Experimentally, ZnSiO3 (phase not stated) has a formation enthalpy of -306.95 kcal/mol, or -2.6621 eV/atom (298 K). According to LAK, monoclinic ZnSiO3 in C2/m (remark: doubtful: it includes the strain energy of another functional's geometry) has a formation energy per atom of -2.3 eV atom⁻¹.

According to MS2, cubic BiSb in Fm-3m has a volume of 31 A^3/atom.

According to PW91, cubic Sr2PbSnO6 in Fm-3m has a theoretical band gap Eg of 0.0 eV.

At the rev-vdW-DF2 level, ScHO2 in Cmc21 (at 6 GPa) (remark: doubtful) shows an electron band mass of 1.66 m₀.

Measurements on InP (zincblende, F-43m) find a shear modulus of 36.5 GPa (isotropic polycrystal average) and a Young's modulus of 92 GPa (single crystal, 300 K, any direction within (111) plane, derived from measured elastic constants, ultrasound velocity). At the BLYP+D3 level, WZ InP shows a Hill shear modulus of 29.18 GPa, a modulus of elasticity (Hill average) of 73.95 GPa, an elastic tensor component C11 of 95.26 GPa, an elastic tensor component C12 of 36.82 GPa and an elastic tensor component C13 of 23.66 GPa.

According to SevenNet-l3i5 (machine-learned potential), tetragonal Ca5OSe4 in I4/mmm has a min. optical phonon freq. at Γ (imag. as negative) of -165.7 cm^-1.

According to DFT (PBEsol), orthorhombic Rb2Au2Zr2PN3 in Fmm2 has a volume of 25 A^3/atom.

At the LAK level, tetragonal Mn3SnO in P-4m2 shows a DOS near EF (about ±0.4 eV) of 0.304 states/eV per atom and a maximum local spin moment of 4.140 μ_B.

At the DFT (PBEsol) level, orthorhombic Lu2FeCoC2 in Pmmm shows a formation energy per atom of -0.3 eV atom⁻¹.

As measured, unstrained Cs2PtCl6 (Fm-3m) has a volume of 29.35 Å³/atom (diffraction). At the SevenNet-l3i5 (machine-learned potential) level, cubic Cs2PtCl6 in Fm-3m (-0.75% axial strain in the [001] direction) shows a volume of 33 A^3/atom.

According to PET-OMat-S (machine-learned potential), tetragonal AuPdNi2 in I-4m2 has a volume of 14 A^3/atom.

In the lab, Na2CrO4 (Cmcm) shows a = 5.862, b = 9.251, c = 7.145 Å (diffraction, on the paper's own axes) and a density of 2.723 g/cm³ (given as specific gravity). According to DFT (PBEsol), orthorhombic Na2CrO4 in Cmcm has a lattice parameter a of 5.860 angstrom, a b lattice parameter of 9.213 angstrom, a cell length c of 7.096 angstrom, a mass density of 2.808 g/cm3 and a mean nearest-neighbour distance of 1.837 angstrom.

Measurements on unstrained Te (P3121) find a band gap of 0.34 eV (bulk). According to HSEsol, trigonal Te in P3221 (+2.4% uniaxial strain along [0001]) has a theoretical minimum direct band gap of 0.393 eV.

According to DFT-LDA, hexagonal MoSeTe in P-6m2 (biaxial ε∥ = -2%, (0001) plane) has an E(ε) − E(0) of 11.90 meV per atom and a ⟨σ∥⟩ (tension positive) of -4.382 GPa.

According to DFT (r2SCAN), rhombohedral Ca6MgTl in R-3m (biaxial ε∥ = -3%, (0001) plane) has a relative change in the (0001) interplanar spacing of 1.056 %.

According to DFT (PBE), rhombohedral ordered In0.5Al0.5GaO3 in R3 (+3% axial strain in the [1-100] direction) has an electron band mass of 0.22 m₀.

At the GW (G0W0@PBEsol) level, HfZr3O8 in P-4m2 (+1.5% biaxial strain in the (001) plane) shows a theoretical minimum direct band gap of 5.558 eV.

According to DFT-LDA, a sheet of WSn2S6 (remark: doubtful) has a DOS near EF (about ±0.2 eV) of 0.458 states/eV per atom.

According to DFT (PBEsol), Ta6C5 in C2/m has a DOS near EF (about ±0.4 eV) of 0.317 states/eV per atom.

At the DFT-LDA level, cubic ordered Al0.5In0.5Sb in F-43m shows an energy relative to the P-4m2 ordering of 6.052 meV per atom.

According to SevenNet-l3i5+D3(BJ) (machine-learned potential), trigonal LaAgOTe in P3m1 has a formation energy per atom of -1.5 eV atom⁻¹.

At the MACE-MPA-0 (machine-learned potential) level, IrPt3Ge2Si2 in Pm shows a formation energy per atom of -0.6 eV atom⁻¹.

At the PET-OMat-S+D3(BJ) (machine-learned potential) level, hexagonal ordered GaSe0.25S0.75 in P-6m2 shows a volume of 22 A^3/atom.

According to DFT (PBE), trigonal ordered In0.5Ga0.5P in P3m1 (biaxial ε∥ = -1.6%, (0001) plane) has a min. optical phonon freq. at Γ (imag. as negative) of 61.87 cm^-1.

According to revPBE, trigonal Ga2AlN3 in P3m1 (+2.4% axial strain in the [0001] direction) has a volume of 12 A^3/atom.

According to DFT (r2SCAN), GaCdInO4 in R3m (at 7.5 GPa) has a lattice parameter a of 3.321 angstrom, a cell length c of 26.83 angstrom, a mass density of 7.016 g/cm3, a mean nearest-neighbour distance of 2.008 angstrom and an avg. NN distance at the Ga site (5 neighbors) of 1.919 angstrom.

At the MACE-MPA-0 (machine-learned potential) level, rhombohedral ordered In0.5Ga0.5P0.5As0.5 in R3m shows a volume of 25 A^3/atom.

According to hybrid DFT (HSE06), trigonal Ge2SbInTe5 in P3m1 (keeping the Ge2SbGaTe5 lattice) has a theoretical minimum direct band gap of 0.893 eV.

Measurements on unstrained Si3N4 (P63/m) find a volume of 10.39 Å³/atom (200 K, diffraction). According to GFN1-xTB (tight binding), β-Si3N4 (biaxial ε∥ = +2%, (0001) plane) has a volume of 12 A^3/atom.

According to MACE-MPA-0 (machine-learned potential), cubic PdCuAuSn in F-43m (at 5 GPa) has a volume of 16 A^3/atom.

According to DFT (PBE), cubic Li2O in Fm-3m (biaxial ε∥ = +2.4%, (001) plane) has a theoretical minimum direct band gap of 4.882 eV.

At the DFT (PBEsol) level, orthorhombic GeHf2O6 in C222 (at 1 GPa) shows a lattice parameter a of 5.964 angstrom, a b lattice parameter of 10.01 angstrom, a cell length c of 6.461 angstrom, a mass density of 4.527 g/cm3, a mean nearest-neighbour distance of 1.821 angstrom and a shortest O–neighbor distance in the first coordination shell of 1.737 angstrom.